| compound | symmetry | case | method | average volume per atom [Å³ per atom] | expt. |
|---|---|---|---|---|---|
| Al3GaAs4 | P-43m | - | PBE+D3(BJ) | 23 | - |
| GeSi3O8 | C2 | -1.2% uniaxial strain along [010] | SevenNet-l3i5+D3(BJ) (machine-learned potential) | 14 | - |
| HfSi₅N₈ | R3̄m | - | MACE-MPA-0+D3(BJ) (machine-learned potential) | 9 | - |
| HfPtSi2 | Pmn21 | -1.2% biaxial strain in the (001) plane | PBE | 16 | - |
| HfZrSn₂O₈ | P422 | - | PBEsol | 11 | - |
| FeCoPtPd | Pmmm | - | EAM (force field) | 13 | - |
| Zr₂Ag | I4/mmm | pressure: 1.5 GPa | MEAM (force field) | 21 | Zr2Ag (I4/mmm) at ambient pressure: volume = 21.08 Å³/atom (diffraction) |
| SnGe₅N₈ | Pm | -3.6% biaxial strain parallel to (001) | PET-MAD-S 1.6 (machine-learned potential) | 12 | - |
| Zr₉V₃ReSi | P6₃/mmc | - | PBE | 20 | - |
| Cr3Si-type Ti₃Pt | - | - | PBE | 16 | volume = 15.91 Å³/atom (diffraction) |
| 2H-WSSe | - | - | PBE+D3(BJ) | 19 | - |
| ReSSe | R3m | - | LDA | 18 | - |
| KI | P6₃/mmc | pressure: 1 GPa | PBE+D3(BJ) | 40 | KI (Fm-3m) at ambient pressure: volume = 43.78 Å³/atom (diffraction) |
| In₂NP | R3̄m | - | PBEsol | 16 | - |
| wurtzite CuH | - | +1% biaxial strain parallel to (101̄0) | PBEsol | 8 | unstrained CuH (P63mc): volume = 8.36 Å³/atom (diffraction) |
| SnO₂ | P3₂21 | - | PBEsol | 16 | SnO2 (P42/mnm): volume = 11.91 Å³/atom (diffraction) |
| VBiAl₂O₆ | R3 | - | PBE | 11 | - |
| SnWS₃Se | Ima2 | - | r2SCAN | 24 | - |
| argutite (GeO₂) | - | - | PET-OMat-S+D3(BJ) (machine-learned potential) | 10 | volume = 9.26 Å³/atom (diffraction) |
| NdVO₃ | Pm3̄m | pressure: 1.5 GPa | MACE-MPA-0 (machine-learned potential) | 12 | NdVO3 (Pm-3m) at ambient pressure: volume = 11.77 Å³/atom (diffraction) |
| HfNbMo2C2 | P3m1 | - | PBE | 14 | - |
| WMoP₂Br₂ | P6̄m2 | - | rev-vdW-DF2 | 19 | - |
| TaMo | Cmmm | +2.25% biaxial strain parallel to (100) | EAM (force field) | 17 | - |
| Ba₃SrCrO₆ | C2/c | - | PBE+U | 17 | - |